Simulation summary

* ScHfTe4 in P2/m, titanium substituting for hafnium, 1 out of 4: GAM density of states within about 0.4 eV of the Fermi level 0.405 states/eV per atom
* Th3Pt4 in R-3, neutral platinum vacancy (site 2 of 3), periodic cell with 28 atoms: r2SCAN meta-GGA density of states within about 0.4 eV of the Fermi level 0.634 states/eV per atom
* Hf3Pd2CuZn3 in P-62m, In substituting for Zn, 16.7% In: r2SCAN meta-GGA density of states within about 0.4 eV of the Fermi level 0.500 states/eV per atom
* TiTaRuAl5 in P4/mmm: DFT (PBEsol) density of states within about 0.4 eV of the Fermi level 0.637 states/eV per atom
* VW4Ge2Si8 in Fmm2, neutral vanadium-on-germanium antisite, periodic cell with 45 atoms: r2SCAN+SOC density of states within about 0.4 eV of the Fermi level 0.228 states/eV per atom
* BaSrMgZnN in Pmmm: DFT (PBEsol) density of states within about 0.4 eV of the Fermi level 0.649 states/eV per atom, shear modulus (Hill average) 24.60 GPa, Young's modulus (Hill average) 61.75 GPa, Poisson's ratio (Hill average) 0.255, longitudinal speed of sound in a polycrystal 4.136 km/s, transverse speed of sound in a polycrystal 2.372 km/s
* LaCu2Sb2 in Cmme, bismuth substituting for antimony (4-fold site), 1 out of 12: r2SCAN+SOC density of states within about 0.4 eV of the Fermi level 0.274 states/eV per atom
* V2MoAu in P4/mmm, neutral vanadium vacancy, periodic cell with 32 atoms: r2SCAN+D3(BJ)-ATM density of states within about 0.4 eV of the Fermi level 1.029 states/eV per atom
* orthorhombic RuB2: r2SCAN meta-GGA density of states within about 0.4 eV of the Fermi level 0.228 states/eV per atom, shear modulus (Hill average) 181.4 GPa, Young's modulus (Hill average) 451.9 GPa, Poisson's ratio (Hill average) 0.246, longitudinal speed of sound in a polycrystal 8.427 km/s, transverse speed of sound in a polycrystal 4.892 km/s; vs expt.: Young's modulus 366 GPa (polycrystal, nanoindentation)
* VMn2Al5 in I4/mmm, neutral Al vacancy (next to 8 Al and 4 V), 32-atom cell: r2SCAN meta-GGA (remark: doubtful) density of states within about 0.4 eV of the Fermi level 0.413 states/eV per atom, spin polarisation near the Fermi level -22.44 %, net spin moment of the cell 19.9 μB, largest spin moment on one atom 2.992 μB
* Cr2B in I4/mcm, chlorine substituting for boron, doped with 25% chlorine: r2SCAN meta-GGA density of states within about 0.4 eV of the Fermi level 0.841 states/eV per atom
* Fe4Co4Ni5 in I4/m, neutral iron vacancy, periodic cell with 26 atoms: DFT (PBEsol) density of states within about 0.4 eV of the Fermi level 0.958 states/eV per atom, spin polarisation near the Fermi level -51.49 %, net spin moment of the cell 37.89 μB, largest spin moment on one atom 2.759 μB